First-principles data

La3Si2 [P4/mbm] was studied in LAK, where its a-axis length equals 8.034 Å and its c-axis lattice parameter equals 4.558 Å. As measured, it has a = 7.87, c = 4.5 Å. CsCl-type ZrIr was studied in HSE06 hybrid DFT, where its magnetic moment per atom equals 0.17 μB/atom. Within HSE06 hybrid DFT, T′-phase neodymium cuprate (remark: of the electrons alone, at long wavelengths) is found to have a refraction index of 2.17 and a double refraction of 0.272. Within PBE+D3, lithium thioindate [Pna2_1, No. 33] is found to have an a-axis length of 6.881 Å, a cell parameter along the b axis of 7.983 Å and a c-axis lattice parameter of 6.477 Å. Experimentally, it has a = 6.874, b = 8.033, c = 6.462 Å (orthorhombic wurtzite-type (beta-NaFeO2 type), Pna21 setting, X-ray diffraction, on the paper's own axes). Within r2SCAN+rVV10, Nb4AlC3 [P63/mmc] is found to have an energy of cohesion of 7.41 eV per atom. Within r2SCAN+D4, gillespite I (BaFeSi4O10) is found to have a local spin moment on Fe of 3.42 μ_B. fcc calcium was studied in r2SCAN+D4, where its C33 equals 24.5 GPa, its C44 equals 16.4 GPa and its C66 equals 16.4 GPa. When it is measured, the C44 is 16.3 GPa (fcc, single crystal, 295 K). Within PBE0, Bi2Ge3O9 [P6_3/m, No. 176] is found to have an effective isotropic shear modulus μ of 32.2 GPa, an isotropic Young's modulus of 75.7 GPa, an orientation-averaged Poisson's ratio of 0.177, a C11 of 96.9 GPa, a C12 of 7.9 GPa and a C13 of 20.5 GPa. gamma-bismuth tungstate was studied in optB88-vdW, where its a-axis length equals 5.495 Å, its cell parameter along the b axis equals 16.618 Å and its c-axis lattice parameter equals 5.492 Å. Experiment gives Bi2WO6 (Pca21) a = 5.434, b = 16.426, c = 5.456 Å (powder XRD, on the paper's own axes). ceria (CeO2) [Fm-3m] was studied in optB86b-vdW, where its effective isotropic shear modulus μ equals 75.4 GPa, its isotropic Young's modulus equals 199 GPa, its orientation-averaged Poisson's ratio equals 0.319, its C11 equals 341 GPa, its C12 equals 104 GPa and its C13 equals 104 GPa. Experimentally, it has a shear modulus of 82.7 GPa (cubic fluorite, ceramic, ultrasonic shear sound speed and XRD density), a Young's modulus of 200 GPa (ceramic, 297 K), a Poisson's ratio of 0.3 (fluorite), a C11 of 403 GPa (fluorite, single crystal, 298 K) and a C12 of 105 GPa (fluorite, single crystal, 298 K). Within r2SCAN+rVV10, Cs2CuNbSe4 [Fddd, No. 70] is found to have a mean atomic volume of 32.9 Å³ per atom. As measured, it has a volume of 33.39 Å³/atom (293 K, diffraction). scheelite-type CaMoO4 [I41/a] was studied in GGA-PBEsol, where its a-axis length equals 5.205 Å and its c-axis lattice parameter equals 11.307 Å. In the lab, it shows a = 5.226, c = 11.43 Å (scheelite, 298 K, X-ray diffraction). IrSn2 [Fm-3m] was studied in optB88-vdW, where its ΔEf equals -0.25 eV per atom. Within HSE06 hybrid DFT, D8₈ Mn5Si3 is found to have a local spin moment on Mn of 3.72 μ_B. Measurements on it find an ordered moment of 2.3 μB (for Mn, the largest of the sites' moments). NaCl-type strontium telluride was studied in r2SCAN meta-GGA, where its ΔEf equals -2.04 eV per atom. Within PBE+D3, L12 YPt3 [Pm-3m] is found to have a mean atomic volume of 16.9 Å³ per atom. In the lab, it shows a volume of 16.93 Å³/atom (diffraction). Within r2SCAN0, ilmenite nickel titanate [R-3, No. 148] is found to have a local spin moment on Ni of 1.74 μ_B. In the lab, NiTiO3 (R-3) shows an ordered moment of 2.2 μB (trigonal, for Ni, 4.2 K). Within BLYP, rock salt zirconium carbide [Fm-3m, No. 225] is found to have a bulk modulus B0 of 207 GPa. Experiment gives ZrC (Fm-3m) a bulk modulus of 223.1 GPa. periclase (magnesium oxide) was studied in GGA-PBEsol, where its C33 equals 293 GPa, its C44 equals 144 GPa and its C66 equals 144 GPa. In the lab, it shows a C44 of 155.4 GPa (rocksalt, single crystal, Brillouin scattering). manganese germanium diarsenide [I-42d, No. 122] was studied in BEEF-vdW, where its a-axis length equals 5.886 Å and its c-axis lattice parameter equals 11.279 Å. Within RPBE, Ba3V2O8 [R-3m] (remark: the highest polar mode's) is found to have a νTO(Γ) of 827 cm^-1. Cs4Ge(P2Se6)2 [Pca2_1, No. 29] was studied in r2SCAN meta-GGA, where its ΔEf equals -0.70 eV per atom. Within optB86b-vdW, AlB2-type magnesium diboride is found to have a bulk modulus B0 of 149 GPa. In the lab, it shows a bulk modulus of 143.9 GPa (ceramic, resonant ultrasound spectroscopy). Within HSEsol, Ce3Al [P63/mmc] is found to have an a-axis length of 7.056 Å and a c-axis lattice parameter of 5.376 Å. When it is measured, a = 7.04 Å (Ni3Sn type, low-temperature form).